First-principles data

When cubic La32N31Te (Pm-3m, No. 221) is calculated with r2SCAN, the E_form is -1.50 eV per atom.
When tetragonal La2Rh4SnSb3 (P-4m2, No. 115) is calculated with r2SCAN, the E_form is -0.93 eV per atom.
We ran r2SCAN on orthorhombic CrFe3B2 (Fmm2, No. 42) and found that its E_form is -0.17 eV per atom.
We ran r²SCANh on RuCuGe24Si32P6 (P1) and found that its E_form is 0.02 eV per atom.
When orthorhombic BaCaBi3 (Pnna, No. 52) is calculated with r²SCAN+rVV10, the E_form is -0.85 eV per atom.
When rhombohedral Mg2Ni3P (R-3m, No. 166) is calculated with r²SCAN+rVV10, the E_form is -0.48 eV per atom.
We ran r²SCAN+rVV10 on monoclinic ScAsTe3 (P21/m, No. 11) and found that its E_form is -0.71 eV per atom.
We ran r2SCAN on cubic KCaF3 (Pm-3m, No. 221) and found that its E_form is -3.69 eV per atom.
When AlB2-type CrB2 (P6/mmm) is calculated with r2SCAN, the E_form is -0.35 eV per atom. When it is measured, the formation enthalpy is -130 kJ/mol (298 K).
When tetragonal Sr8Fe8O23 is calculated with r²SCAN+U, the E_form is -2.28 eV per atom.
We ran r2SCAN on trigonal Al35NbN36 (P3m1, No. 156) and found that its E_form is -1.57 eV per atom.
We ran r²SCAN+U on triclinic V7(PO4)6 (P-1, No. 2) and found that its E_form is -2.52 eV per atom.
We ran r2SCAN on Mg8Sn (I4/mmm) and found that its E_form is -0.04 eV per atom.
When monoclinic Sc3Zr2N4 (C2/m, No. 12) is calculated with r2SCAN, the E_form is -1.86 eV per atom.
We ran r²SCAN+rVV10 on triclinic Ca16Mg7MnBi16 (P1, No. 1) and found that its E_form is -0.88 eV per atom.
When tetradymite-type Hf2PTe2 is calculated with r²SCAN+D4, the E_form is -1.18 eV per atom.
When tetragonal Rb3Hg2Cl7 (I4/mmm, No. 139) is calculated with r2SCAN, the E_form is -1.53 eV per atom.
When LuTe3 (Cmcm) is calculated with optB86b-vdW, the E_form is -0.83 eV per atom.
We ran r2SCAN on CdZn7S8 (F-43m) and found that its E_form is -0.94 eV per atom.
We ran r²SCAN+U on orthorhombic Nb8Mo7AsO32 (Fmm2, No. 42) and found that its E_form is -2.53 eV per atom.
When orthorhombic AgCuSO4 (Fdd2, No. 43) (spin-restricted) is calculated with HSE06, the E_form is -0.96 eV per atom.
We ran r2SCAN on NbGa2 (I41/amd) and found that its E_form is -0.34 eV per atom.
When orthorhombic Y2W3Ge4 (Pnma, No. 62) is calculated with r2SCAN, the E_form is -0.37 eV per atom.
When monoclinic Zr3GeMo8O32 (C2, No. 5) (spin-restricted) is calculated with r²SCANh, the E_form is -2.33 eV per atom.
We ran r2SCAN on trigonal Sr5Ta4O15 (P-3c1, No. 165) and found that its E_form is -3.31 eV per atom.
We ran r2SCAN on tetragonal Ba2Pt4As2P (I-4m2, No. 119) and found that its E_form is -0.91 eV per atom.
We ran r²SCAN+rVV10 on kesterite Cu2ZnSnS4 and found that its E_form is -0.57 eV per atom. Experimentally, Cu2ZnSnS4 (I-4) has a formation enthalpy of -468 kJ/mol (at 298 K, by reaction calorimetry from simple sulphides).
We ran r2SCAN on trigonal La4ZrN4 (P-3m1, No. 164) (spin-restricted) and found that its E_form is -1.42 eV per atom.
We ran r2SCAN on cubic Pt6ZnSb (Fm-3m, No. 225) and found that its E_form is -0.29 eV per atom.
We ran r²SCANh on Ba24Hf5ReO36 (P-3) and found that its E_form is -3.04 eV per atom.
We ran r2SCAN on orthorhombic ThPtAl4 (Cmcm, No. 63) and found that its E_form is -0.75 eV per atom.
When trigonal Tl3InS2 (P31m, No. 157) is calculated with r²SCAN+rVV10, the E_form is -0.41 eV per atom.